{"formula": "wurtzite mercury selenide", "sg": "P63mc", "xc": "DFT (r2SCAN)", "cell volume per atom [Å3/atom]": 29.7, "expt.": "HgSe (F-43m): volume = 28.07 Å³/atom (diffraction)"}
{"formula": "BaSrTi2O6", "sg": "P4/mmm", "case": "at 3 GPa", "xc": "DFT-PBE", "cell volume per atom [Å3/atom]": 12.5}
{"formula": "ZrGe2SiO8", "sg": "P1", "xc": "DFT-PBEsol", "cell volume per atom [Å3/atom]": 17.0}
{"formula": "W4MoN5", "sg": "P-6m2", "case": "ε_[0001] = -1%, uniaxial", "xc": "DFT (r2SCAN)", "cell volume per atom [Å3/atom]": 10.2}
{"formula": "AgInBi", "sg": "Imm2", "case": "ε_[010] = -1%, uniaxial", "xc": "WC", "cell volume per atom [Å3/atom]": 24.3}
{"formula": "AuSn2Sb2", "sg": "Aea2", "case": "(001) biaxial strain, ε = +1%", "xc": "DFT-PBEsol", "cell volume per atom [Å3/atom]": 25.6}
{"formula": "PbSnSSe", "sg": "R3m", "case": "at 2 GPa", "xc": "PET-OMAD-S (machine-learned potential)", "cell volume per atom [Å3/atom]": 25.1}
{"formula": "Sn2S3Se", "sg": "P3m1", "xc": "PBE+D3(BJ)", "cell volume per atom [Å3/atom]": 23.3}
{"formula": "Hf3ZrN2", "sg": "Amm2", "xc": "DFT-PBEsol", "cell volume per atom [Å3/atom]": 15.3}
{"formula": "titanium orthosilicate", "sg": "Cmmm", "case": "(010) biaxial strain, ε = -0.8%", "xc": "rigid-ion Morse (force field)", "cell volume per atom [Å3/atom]": 9.3}
{"formula": "rock-salt TiN", "sg": "Fm-3m", "case": "+2.4% biaxial strain in the (111) plane", "xc": "GFN1-xTB (tight binding)", "cell volume per atom [Å3/atom]": 9.4, "expt.": "unstrained TiN (Fm-3m): volume = 9.51 Å³/atom (diffraction)"}
{"formula": "potassium chromium trifluoride", "sg": "Pm-3m", "case": "at a pressure of 4 GPa", "xc": "SevenNet-0 (machine-learned potential)", "cell volume per atom [Å3/atom]": 14.1, "expt.": "KCrF3 (I4/mcm) at ambient pressure: volume = 14.69 Å³/atom (diffraction)"}
{"formula": "VW", "sg": "Cmmm", "case": "-2% biaxial strain in the (001) plane", "xc": "MACE-MPA-0 (machine-learned potential)", "cell volume per atom [Å3/atom]": 14.6}
{"formula": "In3NSb2", "sg": "Immm", "case": "at a pressure of 4.5 GPa", "xc": "DFT (LDA)", "cell volume per atom [Å3/atom]": 20.7}
{"formula": "NaFe4BiO8", "sg": "R3m", "xc": "DFT-PBE", "remark": "not the ground state", "cell volume per atom [Å3/atom]": 11.8}
{"formula": "SnSi3", "sg": "R3m", "case": "+3% uniaxial strain along [0001]", "xc": "CHGNet 0.3.0 (machine-learned potential)", "cell volume per atom [Å3/atom]": 24.0}
{"formula": "ZrTi2", "sg": "P6/mmm", "xc": "SevenNet-0 (machine-learned potential)", "cell volume per atom [Å3/atom]": 19.4}
{"formula": "SnSi2O6", "sg": "C222", "case": "ε_[010] = +3%, uniaxial", "xc": "PET-OMat-S (machine-learned potential)", "cell volume per atom [Å3/atom]": 16.7}
{"formula": "Ge7Si9", "sg": "Pm", "case": "(010) biaxial strain, ε = -2.4%", "xc": "DFT-PBEsol", "cell volume per atom [Å3/atom]": 20.6}
{"formula": "Sr2TiNbO6", "sg": "P4/mmm", "case": "(001) biaxial strain, ε = -1.5%", "xc": "PET-OMat-S (machine-learned potential)", "cell volume per atom [Å3/atom]": 12.7}
{"formula": "LaYSc2O6", "sg": "P-3m1", "xc": "DFT-PBEsol", "cell volume per atom [Å3/atom]": 14.0}
{"formula": "tantalum pentoxide", "sg": "Pmm2", "xc": "DFT (r2SCAN)", "cell volume per atom [Å3/atom]": 12.5, "expt.": "Ta2O5 (Pmmm): volume = 12.73 Å³/atom (diffraction)"}
{"formula": "HfTaPd2Si4", "sg": "Pm", "xc": "PET-OMat-S (machine-learned potential)", "cell volume per atom [Å3/atom]": 15.9}
{"formula": "nickel carbonate", "sg": "R-3c", "case": "(0001) biaxial strain, ε = +0.5%", "xc": "SevenNet-0 (machine-learned potential)", "cell volume per atom [Å3/atom]": 9.3, "expt.": "unstrained NiCO3 (R-3c): volume = 8.98 Å³/atom (diffraction)"}
{"formula": "AgYS2", "sg": "R-3m", "xc": "SevenNet-l3i5 (machine-learned potential)", "cell volume per atom [Å3/atom]": 21.7}
{"formula": "Au3In", "sg": "P-3m1", "xc": "vdW-DF", "cell volume per atom [Å3/atom]": 21.1, "expt.": "Au3In (Pmmn): volume = 17.98 Å³/atom (diffraction)"}
{"formula": "Bi4NO4I", "sg": "C2/m", "xc": "DFT (LDA)", "cell volume per atom [Å3/atom]": 18.3}
{"formula": "Sr2Pd2In", "sg": "C2/c", "case": "ε_[001] = +0.8%, uniaxial", "xc": "DFT-PBEsol", "cell volume per atom [Å3/atom]": 24.9, "expt.": "unstrained Sr2Pd2In (C2/c): volume = 25.54 Å³/atom (diffraction)"}
{"formula": "Pb3Si7", "sg": "R3m", "xc": "DFT-PBEsol", "cell volume per atom [Å3/atom]": 25.3}
{"formula": "Li6SiWO8", "sg": "P-42m", "xc": "DFT-PBE", "cell volume per atom [Å3/atom]": 19.1}
{"formula": "W4Se5S3", "sg": "Cm", "xc": "GFN1-xTB (tight binding)", "cell volume per atom [Å3/atom]": 18.1}
{"formula": "VSSe", "sg": "P-6m2", "xc": "PBE+D3(BJ)", "cell volume per atom [Å3/atom]": 17.8}